Simulation summary

- BaIr2O6 [P-31m]: r2SCAN meta-GGA pressure coefficient of the highest-frequency mode 4.7 cm-1/GPa, −∂ln ν/∂ln V for the topmost phonon mode 0.56, minimum of −∂ln ω_i/∂ln V over modes with ω_i ≥ 50 cm-1 -0.27, volumetric elastic modulus 82 GPa
- Co3Fe [Fm-3m]: r2SCAN meta-GGA pressure coefficient of the highest-frequency mode 2.2 cm-1/GPa, −∂ln ν/∂ln V for the topmost phonon mode 1.71, minimum of −∂ln ω_i/∂ln V over modes with ω_i ≥ 50 cm-1 1.69, volumetric elastic modulus 201 GPa
- AlMnPt2 [I4/mmm]: r2SCAN meta-GGA pressure coefficient of the highest-frequency mode 2.7 cm-1/GPa, −∂ln ν/∂ln V for the topmost phonon mode 1.72, minimum of −∂ln ω_i/∂ln V over modes with ω_i ≥ 50 cm-1 1.72, volumetric elastic modulus 190 GPa
- sodium titanium phosphate [R-3c]: r2SCAN meta-GGA pressure coefficient of the highest-frequency mode 6.5 cm-1/GPa, −∂ln ν/∂ln V for the topmost phonon mode 0.61, minimum of −∂ln ω_i/∂ln V over modes with ω_i ≥ 50 cm-1 -21.6, volumetric elastic modulus 114 GPa
- Zr3O [P6322]: r2SCAN meta-GGA pressure coefficient of the highest-frequency mode 5.9 cm-1/GPa, −∂ln ν/∂ln V for the topmost phonon mode 1.96, minimum of −∂ln ω_i/∂ln V over modes with ω_i ≥ 50 cm-1 0.75, volumetric elastic modulus 141 GPa
- Sn2Mn2Ba [I4/mmm]: r2SCAN meta-GGA pressure coefficient of the highest-frequency mode 4.7 cm-1/GPa, −∂ln ν/∂ln V for the topmost phonon mode 1.21, minimum of −∂ln ω_i/∂ln V over modes with ω_i ≥ 50 cm-1 1.21, volumetric elastic modulus 49 GPa
- low clinoenstatite magnesium metasilicate: r2SCAN meta-GGA pressure coefficient of the highest-frequency mode 6.2 cm-1/GPa, −∂ln ν/∂ln V for the topmost phonon mode 0.61, volumetric elastic modulus 113 GPa; vs experiment: bulk modulus = 111.1 GPa (single crystal, single-crystal X-ray diffraction under pressure)
- Rb3As [P63/mmc]: r2SCAN+rVV10 pressure coefficient of the highest-frequency mode 13.9 cm-1/GPa, −∂ln ν/∂ln V for the topmost phonon mode 1.70, minimum of −∂ln ω_i/∂ln V over modes with ω_i ≥ 50 cm-1 0.9, volumetric elastic modulus 13 GPa
- pyrochlore Lu2V2O7 [Fd-3m]: r2SCAN+U pressure coefficient of the highest-frequency mode 4.8 cm-1/GPa, −∂ln ν/∂ln V for the topmost phonon mode 1.36, minimum of −∂ln ω_i/∂ln V over modes with ω_i ≥ 50 cm-1 -0.05, volumetric elastic modulus 219 GPa
- GaInCu2Te4 [I-42m]: r2SCAN+rVV10 pressure coefficient of the highest-frequency mode 6.1 cm-1/GPa, −∂ln ν/∂ln V for the topmost phonon mode 1.54, minimum of −∂ln ω_i/∂ln V over modes with ω_i ≥ 50 cm-1 -0.3, volumetric elastic modulus 55 GPa
- NiPd3Si4 [P21/m]: r2SCAN meta-GGA pressure coefficient of the highest-frequency mode 3.7 cm-1/GPa, −∂ln ν/∂ln V for the topmost phonon mode 1.49, minimum of −∂ln ω_i/∂ln V over modes with ω_i ≥ 50 cm-1 1.3, volumetric elastic modulus 166 GPa
- CrVO4-type ferric phosphate: r2SCAN+U pressure coefficient of the highest-frequency mode 4.9 cm-1/GPa, −∂ln ν/∂ln V for the topmost phonon mode 0.44, minimum of −∂ln ω_i/∂ln V over modes with ω_i ≥ 50 cm-1 0.12, volumetric elastic modulus 104 GPa; vs experiment: bulk modulus = 104 GPa (high-pressure neutron powder diffraction)